[r2SCAN] Hg₃S₂Se in R3m: computed bandgap = 0.00 eV
[r2SCAN+SOC] HfSnO₄ in C2/c, (100) in-plane biaxial strain of +1.5%, no out-of-plane cell relaxation: computed bandgap = 3.64 eV
[PBEsol+SOC] Y2ErAuZn2 in P-3m1: computed bandgap = 0.00 eV
[HSE06] cubic ReO₃, uniaxially strained by +0.5% along [111]: computed bandgap = 0.00 eV; vs experimental value: unstrained ReO3 (Pm-3m): band gap = 0 eV (a metal, no gap)
[HSE06] AlScIn₂N₄ in P2/m: computed bandgap = 2.03 eV
[HSE06] ZnAl₂SeTe₃ in P1: computed bandgap = 2.46 eV
[vdW-DF-C09] TiIr5P in P4/mmm: computed bandgap = 0.00 eV
[r2SCAN] Sc₄RuIr₃ in Im3̄m: computed bandgap = 0.00 eV
[HSE06+D3(BJ)] CdSb₂S₄ in C2/m: computed bandgap = 1.72 eV
[LDA] V4WFe in Cmmm: computed bandgap = 0.00 eV
[HSE03] ω-Fe: computed bandgap = 0.00 eV; vs experimental value: Fe (Im-3m): band gap = 0 eV (a metal, no gap)
[LDA] NaLiMgSe₂ in I4̄m2: computed bandgap = 1.74 eV
[HISS] HfPt₅Al₄ in P4/mmm: computed bandgap = 0.00 eV
[PBEsol] L21 NbCo₂Al, +1.6% isotropic strain within the (001) plane: computed bandgap = 0.00 eV
[WC] MgSnAsP in I212121: computed bandgap = 0.82 eV
[HSE06] CsAcF₄ in P4/mmm, uniaxially strained by +2% along [001]: computed bandgap = 7.91 eV
[LDA] TaTi₂SiC₄ in P3m1, pressurized to 4.5 GPa: computed bandgap = 0.00 eV
[PBEsol+SOC] Sr₄GeS₅ in I4, pressurized to 4 GPa: computed bandgap = 2.04 eV
[HSE06] RbNa₄CuO₂Se in P4/mmm: computed bandgap = 2.58 eV
[LDA] MnNi₇ in Fm3̄m, -0.75% isotropic strain within the (001) plane: computed bandgap = 0.00 eV
[r2SCAN] TiNiCuAl in P6̄m2, at the lattice parameters of ZrNiCuAl: computed bandgap = 0.00 eV
[AM05] ZrTiMo₂N₂ in Pm: computed bandgap = 0.00 eV
[HSEsol+SOC] LaTiN₂ in P4/mmm, at the lattice parameters of LaMoN₂: computed bandgap = 0.00 eV
[RS-DDH] pyrite-type GeN2 in Pa-3, +1% biaxial strain in the (001) plane: computed bandgap = 3.58 eV